Calculated properties

According to rigid-ion Morse (force field), rhombohedral CrFeO3 [R3c] has an arithmetic mean of the Voigt and Reuss shear moduli of 114.2 GPa, a modulus of elasticity (Hill average) of 294.7 GPa, a ν (Hill average) of 0.290, a vL (polycrystal) of 8.488 km/s, a transverse acoustic velocity vT in polycrystalline form of 4.620 km/s and a Debye temperature from elastic wave velocities of 720.2 K.
According to PET-OMAD-S (machine-learned potential), trigonal TaWC [P3m1] has an arithmetic mean of the Voigt and Reuss shear moduli of 120.0 GPa, a modulus of elasticity (Hill average) of 314.1 GPa, a single-crystal elastic constant C11 of 448.3 GPa, a single-crystal elastic constant C12 of 161.0 GPa, a single-crystal elastic constant C13 of 195.4 GPa and a single-crystal elastic constant C33 of 474.7 GPa.
According to DFT-PBE, Cu2InAlO4 [P-3m1] (on the lattice of Cu2InGaO4) has an arithmetic mean of the Voigt and Reuss shear moduli of 42.88 GPa, a modulus of elasticity (Hill average) of 114.2 GPa, a single-crystal elastic constant C11 of 149.4 GPa, a single-crystal elastic constant C12 of 68.54 GPa and a single-crystal elastic constant C13 of 76.77 GPa.
According to PET-MAD-S 1.6 (machine-learned potential), orthorhombic TiTa2NbAl12 [Pmmm] has an arithmetic mean of the Voigt and Reuss shear moduli of 98.62 GPa and a modulus of elasticity (Hill average) of 232.1 GPa.
At the SevenNet-0 (machine-learned potential) level, orthorhombic ordered AlSe0.5S0.5 [Pmn21] shows an arithmetic mean of the Voigt and Reuss shear moduli of 11.24 GPa, a modulus of elasticity (Hill average) of 28.03 GPa, a ν (Hill average) of 0.247, a vL (polycrystal) of 3.496 km/s, a transverse acoustic velocity vT in polycrystalline form of 2.027 km/s and a Debye temperature from elastic wave velocities of 228.9 K.
According to DFT-PBE, Al2AsBi [P-4m2] has an arithmetic mean of the Voigt and Reuss shear moduli of 26.68 GPa, a modulus of elasticity (Hill average) of 67.37 GPa, a single-crystal elastic constant C11 of 87.01 GPa, a single-crystal elastic constant C12 of 23.82 GPa, a single-crystal elastic constant C13 of 32.86 GPa and a single-crystal elastic constant C33 of 72.77 GPa.
At the SevenNet-0 (machine-learned potential) level, orthorhombic PdAuSn8 [C222] shows an arithmetic mean of the Voigt and Reuss shear moduli of 7.83 GPa, a modulus of elasticity (Hill average) of 22.30 GPa, a ν (Hill average) of 0.425, a vL (polycrystal) of 2.713 km/s, a transverse acoustic velocity vT in polycrystalline form of 0.982 km/s and a Debye temperature from elastic wave velocities of 112.6 K.
At the PET-OMat-S (machine-learned potential) level, orthorhombic Ba2FeSnO6 [Pmmm] (remark: doubtful) shows an arithmetic mean of the Voigt and Reuss shear moduli of 79.23 GPa, a modulus of elasticity (Hill average) of 195.0 GPa, a relative energy vs. the P4/mmm polymorph of 0.17 meV atom⁻¹, a ν (Hill average) of 0.231, a vL (polycrystal) of 5.911 km/s and a transverse acoustic velocity vT in polycrystalline form of 3.497 km/s.
At the DFT (LDA) level, cubic BaTiO3 [Pm-3m] shows an arithmetic mean of the Voigt and Reuss shear moduli of 124.6 GPa, a modulus of elasticity (Hill average) of 308.0 GPa, a single-crystal elastic constant C11 of 348.6 GPa, a single-crystal elastic constant C12 of 117.7 GPa and a single-crystal elastic constant C44 of 131.0 GPa. When BaTiO3 (Pm-3m) is measured, the Young's modulus is 120 GPa (cubic, ceramic, above Tc), the C11 is 214 GPa (cubic), the C12 is 140 GPa (cubic) and the C44 is 108 GPa (cubic, single crystal, paraelectric phase). When BaTiO3 (tetragonal, P4mm) is measured, the shear modulus is 67 GPa (polycrystal, 293 K).
At the PET-OMAD-S (machine-learned potential) level, hexagonal HfAgSn [P-62m] shows an arithmetic mean of the Voigt and Reuss shear moduli of 27.80 GPa, a modulus of elasticity (Hill average) of 76.88 GPa, a single-crystal elastic constant C11 of 129.9 GPa, a single-crystal elastic constant C12 of 88.31 GPa, a single-crystal elastic constant C13 of 104.2 GPa and a single-crystal elastic constant C33 of 138.1 GPa.
At the SevenNet-0 (machine-learned potential) level, cubic Te [Pm-3m] shows an arithmetic mean of the Voigt and Reuss shear moduli of 6.41 GPa, a modulus of elasticity (Hill average) of 18.41 GPa, a relative energy vs. the P3221 polymorph of 0.00 meV atom⁻¹, a ν (Hill average) of 0.437, a vL (polycrystal) of 2.983 km/s and a transverse acoustic velocity vT in polycrystalline form of 0.995 km/s. In the lab, Te (P3121) shows a Young's modulus of 39 GPa and a longitudinal speed of sound of 2610 m/s. In the lab, Te (P3221) shows a transverse speed of sound of 1.41 km/s (polycrystal, 98% dense, ultrasonic pulse-echo). In the lab, Te (hexagonal, P3121) shows a Poisson's ratio of 0.33. In the lab, Te (trigonal, P3121) shows a shear modulus of 16 GPa.
At the PET-MAD-S 1.6 (machine-learned potential) level, trigonal ZrNbN2 [P-3m1] shows an arithmetic mean of the Voigt and Reuss shear moduli of 103.0 GPa, a modulus of elasticity (Hill average) of 268.5 GPa, a maximum zone-centre phonon frequency ω_max of the modelled cell of 495.0 cm-1, an energy relative to the ordered P3m1 structure of 6.569 meV atom⁻¹, a ν (Hill average) of 0.304 and a vL (polycrystal) of 6.899 km/s.